compound	space group	case	method	remark	result	measured
Au4AgSn3	No. 25	ε_[001] = +2%, uniaxial	r2SCAN	-	lattice constant a 4.254 Å; lattice constant b 5.641 Å; lattice constant c 7.422 Å; density 11.67 g/cm³; mean distance to the nearest neighbour 2.808 Å; shortest distance from Ag to its first shell of neighbours 2.831 Å	-
Ca3PbS4	No. 123	P = 8 GPa	r2SCAN	-	lattice constant a 3.945 Å; lattice constant c 11.15 Å; density 4.359 g/cm³; mean distance to the nearest neighbour 2.754 Å; shortest distance from Pb to its first shell of neighbours 2.789 Å; longest distance from Pb to its first shell of neighbours 2.858 Å	-
CuPS3	No. 136	P = 2 GPa	r2SCAN	-	lattice constant a 5.147 Å; lattice constant c 14.94 Å; density 3.202 g/cm³; mean distance to the nearest neighbour 2.085 Å; shortest distance from Cu to its first shell of neighbours 2.258 Å; longest distance from Cu to its first shell of neighbours 2.258 Å	CuPS3 (P42/mnm) at ambient pressure: a = 5.256, c = 15.066 Å (X-ray diffraction)
In7P5Sb2	No. 160	-	r2SCAN	-	lattice constant a 4.302 Å; lattice constant c 74.13 Å; density 5.039 g/cm³; mean distance to the nearest neighbour 2.592 Å	-
Sn2GeSi	No. 25	ε_[010] = -1.5%, uniaxial	r2SCAN	-	lattice constant a 4.245 Å; lattice constant b 4.233 Å; lattice constant c 6.148 Å; density 5.082 g/cm³; mean distance to the nearest neighbour 2.551 Å; shortest distance from Sn to its first shell of neighbours 2.594 Å	-
face-centered cubic aluminum	-	-	PBEsol	-	lattice constant a 4.020 Å; density 2.758 g/cm³; mean distance to the nearest neighbour 2.843 Å; mean distance from Al to its 12 nearest neighbours 2.843 Å	a = 4.05 Å, density 2.7 g/cm³ (cubic, 293 K)
ε-tricobalt nitride	-	-0.75% isotropic strain within the (11-20) plane	PBEsol	-	lattice constant a 4.449 Å; lattice constant c 4.241 Å; density 8.652 g/cm³; mean distance to the nearest neighbour 1.840 Å; shortest distance from N to its first shell of neighbours 1.840 Å; longest distance from N to its first shell of neighbours 1.848 Å	unstrained Co3N (hexagonal close-packed): density 7.92 g/cm³
Cu2CdSiSeTe3	No. 8	ε_[100] = -3%, uniaxial	HSE06	-	lattice constant a 8.291 Å; lattice constant b 8.609 Å; lattice constant c 7.197 Å; density 5.714 g/cm³; mean distance to the nearest neighbour 2.472 Å; shortest distance from Se to its first shell of neighbours 2.313 Å	-
Fr2AsCl5	I4mm	-	r2SCAN	-	lattice constant a 7.859 Å; lattice constant c 9.566 Å; density 3.925 g/cm³; mean distance to the nearest neighbour 2.725 Å	-
YHAt2	No. 194	-	HSE06+D3	-	lattice constant a 4.039 Å; lattice constant c 16.21 Å; density 7.393 g/cm³; mean distance to the nearest neighbour 2.765 Å	-
Cd2SiS4	No. 121	-	r2SCAN	-	lattice constant a 5.978 Å; lattice constant c 9.706 Å; density 3.650 g/cm³; mean distance to the nearest neighbour 2.248 Å	-
Co2Ni3Ag	P4/mmm	-	r2SCAN	-	lattice constant a 2.572 Å; lattice constant c 10.67 Å; density 9.455 g/cm³; mean distance to the nearest neighbour 2.451 Å; shortest distance from Ni to its first shell of neighbours 2.414 Å; longest distance from Ni to its first shell of neighbours 2.747 Å	-
marcasite iron disulfide	No. 58	P = 2 GPa	r2SCAN	-	lattice constant a 4.410 Å; lattice constant b 5.380 Å; lattice constant c 3.365 Å; density 4.990 g/cm³; mean distance to the nearest neighbour 2.204 Å; shortest distance from S to its first shell of neighbours 2.197 Å	FeS2 (marcasite, Pnnm): a = 4.447, b = 5.429, c = 3.385 Å (single crystal, 160 K, Pnnm setting, single-crystal X-ray diffraction, on the paper's own axes); FeS2 (marcasite, Pnnm) at ambient pressure: density 4.9 g/cm³ (mineral specific gravity)
WSSe	No. 160	P = 6 GPa	r2SCAN+D3(BJ)	-	lattice constant a 3.190 Å; lattice constant c 17.90 Å; density 9.312 g/cm³; mean distance to the nearest neighbour 2.430 Å; shortest distance from Se to its first shell of neighbours 2.508 Å; longest distance from Se to its first shell of neighbours 2.508 Å	-
Nb4Al3	No. 191	-	r2SCAN	-	lattice constant a 5.181 Å; lattice constant c 5.047 Å; density 6.405 g/cm³; mean distance to the nearest neighbour 2.630 Å	-
InAl3P2As2	No. 160	+2% isotropic strain within the (0001) plane	r2SCAN	-	lattice constant a 4.100 Å; lattice constant c 38.99 Å; density 3.577 g/cm³; mean distance to the nearest neighbour 2.427 Å; shortest distance from P to its first shell of neighbours 2.358 Å; longest distance from P to its first shell of neighbours 2.533 Å	-
SnTe	P63/mmc	-	r2SCAN	-	lattice constant a 4.403 Å; lattice constant c 7.854 Å; density 6.205 g/cm³; mean distance to the nearest neighbour 3.212 Å; mean distance from Sn to its 6 nearest neighbours 3.212 Å	SnTe (Fm-3m): density 6.48 g/cm³
CoZrF6 (cobalt hexafluorozirconate)	No. 148	P = 3 GPa	r2SCAN	doubtful: two programs disagree under PBEsol	lattice constant a 5.004 Å; lattice constant c 14.09 Å	-
AlPbO3	P-31m	-	r2SCAN	-	lattice constant a 5.058 Å; lattice constant c 6.738 Å; density 6.278 g/cm³; mean distance to the nearest neighbour 1.935 Å	-
YAgO2	P63/mmc	-	r2SCAN	-	lattice constant a 3.504 Å; lattice constant c 12.41 Å; density 5.760 g/cm³; mean distance to the nearest neighbour 2.113 Å; shortest distance from Y to its first shell of neighbours 2.276 Å; longest distance from Y to its first shell of neighbours 2.276 Å	-
Ni2Al	No. 36	-	r2SCAN	-	lattice constant a 2.582 Å; lattice constant b 8.118 Å; lattice constant c 6.660 Å; density 6.870 g/cm³; mean distance to the nearest neighbour 2.439 Å; shortest distance from Al to its first shell of neighbours 2.398 Å	-
KLi6BiO6	No. 166	-	r2SCAN	-	lattice constant a 8.398 Å; lattice constant c 7.284 Å; density 4.319 g/cm³; mean distance to the nearest neighbour 2.027 Å	a = 8.416, c = 7.294 Å (experiment)
BaBiO3 (barium bismuthate)	No. 2	-	PBEsol	-	lattice constant a 6.115 Å; lattice constant b 6.117 Å; lattice constant c 6.145 Å; density 8.002 g/cm³; mean distance to the nearest neighbour 2.255 Å; mean distance from Bi to its 6 nearest neighbours 2.212 Å	BaBiO3 (orthorhombic): density 7.88 g/cm³
MoSi2-type Ti2Pd	-	-	PBEsol	-	lattice constant a 3.084 Å; lattice constant c 9.788 Å; density 7.213 g/cm³; mean distance to the nearest neighbour 2.709 Å	a = 3.09, c = 10.054 Å (X-ray powder diffraction)
WMo2Se2Te4	No. 156	+2% isotropic strain within the (0001) plane	r2SCAN+rVV10	-	lattice constant a 3.520 Å; lattice constant c 21.31 Å; density 7.583 g/cm³; mean distance to the nearest neighbour 2.672 Å; shortest distance from Te to its first shell of neighbours 2.716 Å; longest distance from Te to its first shell of neighbours 2.717 Å	-
SrZnOTe	P63mc	-	r2SCAN	-	lattice constant a 4.189 Å; lattice constant c 12.40 Å; density 5.228 g/cm³; mean distance to the nearest neighbour 2.235 Å	-
YZr2N3	No. 139	-0.5% isotropic strain within the (001) plane	r2SCAN	-	lattice constant a 3.295 Å; lattice constant c 14.04 Å; density 6.827 g/cm³; mean distance to the nearest neighbour 2.284 Å; shortest distance from Y to its first shell of neighbours 2.330 Å; longest distance from Y to its first shell of neighbours 2.401 Å	-
CsCl-type IrAl	-	-	r2SCAN	-	lattice constant a 2.993 Å; density 13.58 g/cm³; mean distance to the nearest neighbour 2.592 Å; shortest distance from Ir to its first shell of neighbours 2.592 Å; longest distance from Ir to its first shell of neighbours 2.592 Å	a = 2.988 Å (polycrystal, X-ray diffraction), density 13.709 g/cm³ (X-ray)
Ga2SbBi	No. 122	-	r2SCAN	-	lattice constant a 6.242 Å; lattice constant c 12.47 Å; density 6.427 g/cm³; mean distance to the nearest neighbour 2.684 Å	-
hexagonal boron nitride	-	-	r2SCAN+rVV10	-	lattice constant a 2.502 Å; lattice constant c 6.461 Å; density 2.352 g/cm³; mean distance to the nearest neighbour 1.445 Å; shortest distance from B to its first shell of neighbours 1.445 Å; longest distance from B to its first shell of neighbours 1.445 Å	a = 2.5, c = 6.6 Å (hexagonal (h-BN)), density 2.27 g/cm³ (hexagonal, ceramic, sintered)
CrB-type niobium monoboride	-	+1.5% isotropic strain within the (010) plane	r2SCAN	-	lattice constant a 3.348 Å; lattice constant b 8.687 Å; lattice constant c 3.214 Å; density 7.370 g/cm³; mean distance to the nearest neighbour 2.173 Å; shortest distance from Nb to its first shell of neighbours 2.437 Å	NbB (Cmcm): a = 3.296, b = 8.722, c = 3.165 Å (polycrystal, 295 K, powder X-ray diffraction, on the paper's own axes); unstrained NbB (Cmcm): density 7.5 g/cm³
Ru2CuPtO8	No. 71	-	r2SCAN	-	lattice constant a 6.231 Å; lattice constant b 6.273 Å; lattice constant c 6.384 Å; density 7.835 g/cm³; mean distance to the nearest neighbour 1.919 Å; shortest distance from O to its first shell of neighbours 1.870 Å	-